{"formula": "RuCeAsO", "sg": "#129", "xc": "HSE", "net spin moment [μB per atom]": 0.24}
{"formula": "(001)-oriented Ni5Pt6P surface", "sg": "#71", "case": "17.2 Å thick", "xc": "HSE12s", "remark": "doubtful: the run may have ended in a false, metastable or unconverged electronic or spin state", "net spin moment [μB per atom]": 0.68}
{"formula": "Mn2FeGa", "sg": "Fm-3m", "xc": "HSE12", "net spin moment [μB per atom]": 2.36, "measured": "Mn2FeGa (tetragonal Heusler (D0_22-type), I4/mmm): saturation moment per atom = 0.1775 μB (5 K, magnetometry)"}
{"formula": "Fe2Co2PtNi", "sg": "P-3m1", "case": "(11-20) surface, 8.1 Å film", "xc": "HISS", "remark": "doubtful: the cells may be in different spin or electronic states, so their differences needn't come from the stated change", "net spin moment [μB per atom]": 1.98}
{"formula": "(100)-oriented MnBaP surface", "sg": "#129", "case": "3.8 Å thick", "xc": "HSE", "net spin moment [μB per atom]": 1.21}
{"formula": "Ni2FeMn3", "sg": "#123", "xc": "HSE", "net spin moment [μB per atom]": 2.17}
{"formula": "(100)-oriented IrV2Te6 surface", "sg": "#12", "case": "9.6 Å thick", "xc": "LDA", "net spin moment [μB per atom]": 0.35}
{"formula": "D022 VPd3", "sg": "I4/mmm", "xc": "r²SCAN", "remark": "not the ground state", "net spin moment [μB per atom]": 0.27}
{"formula": "(10-11)-oriented Cu2Co3 surface", "sg": "#166", "case": "4.3 Å thick", "xc": "r2SCAN+rVV10", "net spin moment [μB per atom]": 1.13}
{"formula": "Ni3Fe7", "case": "(100)-oriented slab, around 13 Å thick, {110} surface in the parent cubic setting", "xc": "GGA-PBEsol", "net spin moment [μB per atom]": 1.93}
{"formula": "(110)-oriented ZnCoTi2 surface", "sg": "#123", "case": "6.3 Å thick", "xc": "GGA-PBEsol", "net spin moment [μB per atom]": 0.11}
{"formula": "(10-10)-oriented PdCrP surface", "sg": "#189", "case": "10.9 Å thick", "xc": "GGA-PBEsol", "net spin moment [μB per atom]": 1.04}
{"formula": "CsVI3", "sg": "P63/mmc", "case": "(10-10) surface, 6.9 Å film", "xc": "r²SCAN", "remark": "not the ground state", "net spin moment [μB per atom]": 0.60}
{"formula": "Pd2PtFe2Mn", "sg": "#2", "xc": "GGA-PBEsol", "net spin moment [μB per atom]": 1.77}
{"formula": "Ni5Pd", "sg": "#164", "xc": "r²SCAN", "net spin moment [μB per atom]": 0.68}
{"formula": "CoFeB2", "sg": "#14", "xc": "GGA-PBEsol", "net spin moment [μB per atom]": 0.24}